crystal & space group & theory & result & expt. \\
\hline
Bi4S3Te3 & C2/m & PET-MAD-S 1.6+D3(BJ) (machine-learned potential) & shear modulus (Hill average) 18.00 GPa; Young's modulus (Hill average) 45.50 GPa & - \\
Zr$_3$MoC$_4$ & C2/m, No. 12 & PET-OMat-S (machine-learned potential) & shear modulus (Hill average) 165.0 GPa; Young's modulus (Hill average) 403.1 GPa; Poisson's ratio (Hill average) 0.222 & - \\
Co3Pt2Cu3 & P-4m2 & MACE-MPA-0 (machine-learned potential) & shear modulus (Hill average) 71.08 GPa; Young's modulus (Hill average) 187.6 GPa; elastic constant C11 222.3 GPa; elastic constant C12 144.6 GPa; elastic constant C13 146.5 GPa; elastic constant C33 241.3 GPa & - \\
Ta2NbGe6 & C222 & PET-OMAD-S (machine-learned potential) & shear modulus (Hill average) 105.4 GPa; Young's modulus (Hill average) 257.6 GPa; Poisson's ratio (Hill average) 0.222; longitudinal speed of sound in a polycrystal 5.332 km/s; transverse speed of sound in a polycrystal 3.186 km/s; elastic Debye temperature 418.1 K & - \\
cubic SrTiO3 & Pm-3m & DFT (PBEsol) & shear modulus (Hill average) 116.8 GPa; Young's modulus (Hill average) 289.7 GPa; elastic constant C11 350.5 GPa; elastic constant C12 104.2 GPa; elastic constant C44 112.7 GPa; Poisson's ratio (Hill average) 0.241 & shear modulus = 116.8 GPa, Young's modulus = 285 GPa, C11 = 319 GPa (cubic perovskite, 298 K), C12 = 104 GPa (cubic perovskite, resonant ultrasound spectroscopy), C44 = 123.6 GPa (cubic, single crystal), Poisson's ratio = 0.23 \\
ordered Mg$_{0.25}$Zn$_{0.75}$O & P-43m, No. 215 & DFT (PBE) & shear modulus (Hill average) 41.97 GPa; Young's modulus (Hill average) 113.3 GPa; energy of mixing from ZnO and MgO in the F-43m structure -9.416 meV/atom & - \\
Mg$_3$ZnTeSe$_3$ & Imma, No. 74 & PET-OMAD-S (machine-learned potential) & shear modulus (Hill average) 34.30 GPa; Young's modulus (Hill average) 86.10 GPa; highest zone-centre vibration of the computed cell 299.4 cm⁻¹; Poisson's ratio (Hill average) 0.255; longitudinal speed of sound in a polycrystal 4.611 km/s; transverse speed of sound in a polycrystal 2.644 km/s & - \\
ordered CdSe$_{0.75}$S$_{0.25}$ & P-43m, No. 215 & PBE+D3 & shear modulus (Hill average) 14.08 GPa; Young's modulus (Hill average) 38.77 GPa; energy of mixing from CdSe and CdS in the F-43m structure 4.083 meV/atom; Poisson's ratio (Hill average) 0.377; longitudinal speed of sound in a polycrystal 3.654 km/s; transverse speed of sound in a polycrystal 1.624 km/s & - \\
Al$_7$InN$_4$P$_4$ & Cm, No. 8 & PET-OMat-S (machine-learned potential) & shear modulus (Hill average) 59.63 GPa; Young's modulus (Hill average) 152.3 GPa; highest zone-centre vibration of the computed cell 628.0 cm⁻¹; energy of mixing from In2NP and Al2NP in the Pmc21 structure 36.83 meV/atom & - \\
Ta$_2$WPtSi$_2$Ge$_2$ & Pm, No. 6 & PET-OMat-S (machine-learned potential) & shear modulus (Hill average) 34.35 GPa; Young's modulus (Hill average) 96.00 GPa; highest zone-centre vibration of the computed cell 400.2 cm⁻¹ & - \\
B$_5$P$_3$As$_2$ & Imm2, No. 44 & PET-OMat-S (machine-learned potential) & shear modulus (Hill average) 134.8 GPa; Young's modulus (Hill average) 305.8 GPa; Poisson's ratio (Hill average) 0.135; Vickers hardness (empirical estimate) 20.35 GPa & - \\
Ag$_2$CuSn & P2$_1$/m, No. 11 & PET-MAD-S 1.6 (machine-learned potential) & shear modulus (Hill average) 21.48 GPa; Young's modulus (Hill average) 59.55 GPa & - \\
Sn$_3$ZnO$_4$ & Pmm2, No. 25 & MACE-MPA-0+D3(BJ) (machine-learned potential) & shear modulus (Hill average) 16.89 GPa; Young's modulus (Hill average) 44.65 GPa; Poisson's ratio (Hill average) 0.322 & - \\
Ti$_3$Hf$_2$C$_2$N$_3$ & Cm, No. 8 & MACE-MPA-0 (machine-learned potential) & shear modulus (Hill average) 176.1 GPa; Young's modulus (Hill average) 432.8 GPa; Poisson's ratio (Hill average) 0.229 & - \\
Mg$_3$ZnGe$_4$O$_{12}$ & C2, No. 5 & SevenNet-l3i5 (machine-learned potential) & shear modulus (Hill average) 59.39 GPa; Young's modulus (Hill average) 150.9 GPa; highest zone-centre vibration of the computed cell 796.6 cm⁻¹; energy of mixing from MgGeO3 and ZnGeO3 in the C2/c structure 1.788 meV/atom; Poisson's ratio (Hill average) 0.270; longitudinal speed of sound in a polycrystal 6.455 km/s & - \\
CoNi$_2$SiGe$_5$ & Imm2, No. 44 & MACE-MPA-0 (machine-learned potential) & shear modulus (Hill average) 40.64 GPa; Young's modulus (Hill average) 110.0 GPa; highest zone-centre vibration of the computed cell 280.5 cm⁻¹; energy of mixing from CoNi2Si6 and CoNi2Ge6 in the Immm structure 15.98 meV/atom; Poisson's ratio (Hill average) 0.354; longitudinal speed of sound in a polycrystal 5.131 km/s & - \\
TaTiMo$_{10}$ & I4/mmm, No. 139 & MACE-MPA-0 (machine-learned potential) & shear modulus (Hill average) 102.7 GPa; Young's modulus (Hill average) 274.9 GPa; highest zone-centre vibration of the computed cell 252.3 cm⁻¹; energy of mixing from TiMo5 and TaMo5 in the P4/mmm structure -3.279 meV/atom & - \\
In$_5$Al$_2$GaP$_3$Sb$_5$ & Pm, No. 6 & SevenNet-l3i5 (machine-learned potential) & shear modulus (Hill average) 19.87 GPa; Young's modulus (Hill average) 52.12 GPa; highest zone-centre vibration of the computed cell 382.6 cm⁻¹; energy of mixing from In5Ga3P3Sb5 and In5Al3P3Sb5 in the Pm structure -0.274 meV/atom; Poisson's ratio (Hill average) 0.311; Vickers hardness (empirical estimate) 3.001 GPa & - \\
FeCoPd$_4$ & Cm, No. 8 & SevenNet-0 (machine-learned potential) & shear modulus (Hill average) 35.43 GPa; Young's modulus (Hill average) 98.65 GPa; highest zone-centre vibration of the computed cell 207.9 cm⁻¹; Poisson's ratio (Hill average) 0.392; longitudinal speed of sound in a polycrystal 4.345 km/s; transverse speed of sound in a polycrystal 1.831 km/s & - \\
In$_4$YGaAl$_6$N$_{12}$ & P1, No. 1 & DFT (PBEsol) & shear modulus (Hill average) 75.02 GPa; Young's modulus (Hill average) 195.3 GPa; highest zone-centre vibration of the computed cell 739.4 cm⁻¹; energy of mixing from In2GaAl3N6 and In2YAl3N6 in the Cm structure -0.174 meV/atom & - \\
In3Ga2P4As & R3m & PET-OMAD-S (machine-learned potential) & shear modulus (Hill average) 32.49 GPa; Young's modulus (Hill average) 83.79 GPa; elastic constant C11 113.3 GPa; elastic constant C12 43.33 GPa; elastic constant C13 38.16 GPa; elastic constant C33 132.2 GPa & - \\
tetragonal PtS & - & vdW-DF2 & shear modulus (Hill average) 30.04 GPa; Young's modulus (Hill average) 82.31 GPa; elastic constant C11 156.8 GPa; elastic constant C12 46.43 GPa; elastic constant C13 87.71 GPa; elastic constant C33 238.1 GPa & - \\
CdBiO$_2$Br & P2$_1$/m, No. 11 & MACE-MPA-0+D3(BJ) (machine-learned potential) & shear modulus (Hill average) 18.67 GPa; Young's modulus (Hill average) 49.44 GPa; Poisson's ratio (Hill average) 0.324; longitudinal speed of sound in a polycrystal 3.162 km/s; transverse speed of sound in a polycrystal 1.614 km/s; elastic Debye temperature 198.1 K & - \\
Sc$_3$Y$_2$AlN$_6$ & C2, No. 5 & PET-OMat-S+D3(BJ) (machine-learned potential) & shear modulus (Hill average) 107.8 GPa; Young's modulus (Hill average) 267.5 GPa; highest zone-centre vibration of the computed cell 629.2 cm⁻¹; energy of mixing from ScYN2 and ScAlN2 in the C2 structure 58.45 meV/atom & - \\
ThHf$_3$Pd$_{12}$ & P-3m1, No. 164 & MACE-MPA-0 (machine-learned potential) & shear modulus (Hill average) 72.76 GPa; Young's modulus (Hill average) 192.0 GPa; highest zone-centre vibration of the computed cell 202.1 cm⁻¹; energy of mixing from ThPd3 and HfPd3 in the P63/mmc structure 29.11 meV/atom; Poisson's ratio (Hill average) 0.319; longitudinal speed of sound in a polycrystal 4.663 km/s & - \\
ordered Sn$_{0.125}$Si$_{0.375}$Ge$_{0.5}$ & P-43m, No. 215 & PET-OMat-S (machine-learned potential) & shear modulus (Hill average) 43.69 GPa; Young's modulus (Hill average) 106.5 GPa; energy of mixing from SiGe and SnGe in the F-43m structure 39.66 meV/atom; Poisson's ratio (Hill average) 0.219; Vickers hardness (empirical estimate) 6.597 GPa; longitudinal speed of sound in a polycrystal 5.302 km/s & - \\
In2GaAl2Sb5 & Cm & PET-OMat-S (machine-learned potential) & shear modulus (Hill average) 23.28 GPa; Young's modulus (Hill average) 59.12 GPa; highest zone-centre vibration of the computed cell 294.6 cm⁻¹; energy of mixing from In3Al2Sb5 and Ga3Al2Sb5 in the Imm2 structure 3.756 meV/atom; Poisson's ratio (Hill average) 0.270; Vickers hardness (empirical estimate) 3.515 GPa & - \\
Cs$_5$Sr$_2$BiSb$_2$ & I4mm, No. 107 & PET-OMat-S+D3(BJ) (machine-learned potential) & shear modulus (Hill average) 8.33 GPa; Young's modulus (Hill average) 21.19 GPa; highest zone-centre vibration of the computed cell 118.2 cm⁻¹; energy of mixing from Cs5Sr2Sb3 and Cs5Sr2Bi3 in the I4/mmm structure 5.564 meV/atom; Poisson's ratio (Hill average) 0.272; longitudinal speed of sound in a polycrystal 2.454 km/s & - \\
ordered InP$_{0.5}$As$_{0.5}$ & I-42d, No. 122 & PET-OMAD-S (machine-learned potential) & shear modulus (Hill average) 28.64 GPa; Young's modulus (Hill average) 74.01 GPa; elastic constant C11 83.73 GPa; elastic constant C12 47.19 GPa; elastic constant C13 47.34 GPa; elastic constant C33 83.55 GPa & - \\
Cu$_3$In$_2$AlO$_6$ & C2/m, No. 12 & MACE-MPA-0+D3(BJ) (machine-learned potential) & shear modulus (Hill average) 44.16 GPa; Young's modulus (Hill average) 119.6 GPa; Poisson's ratio (Hill average) 0.354; longitudinal speed of sound in a polycrystal 5.731 km/s; transverse speed of sound in a polycrystal 2.726 km/s; elastic Debye temperature 391.8 K & - \\
MgSnAs$_2$ & R3m, No. 160 & PET-OMat-S (machine-learned potential) & shear modulus (Hill average) 17.60 GPa; Young's modulus (Hill average) 46.33 GPa; elastic constant C11 73.22 GPa; elastic constant C12 37.32 GPa; elastic constant C13 22.65 GPa; elastic constant C33 69.01 GPa & - \\
W2MoSi6 & C2/m & PET-MAD-S 1.6 (machine-learned potential) & shear modulus (Hill average) 175.1 GPa; Young's modulus (Hill average) 406.0 GPa; Poisson's ratio (Hill average) 0.159; longitudinal speed of sound in a polycrystal 7.023 km/s; transverse speed of sound in a polycrystal 4.471 km/s; elastic Debye temperature 617.5 K & - \\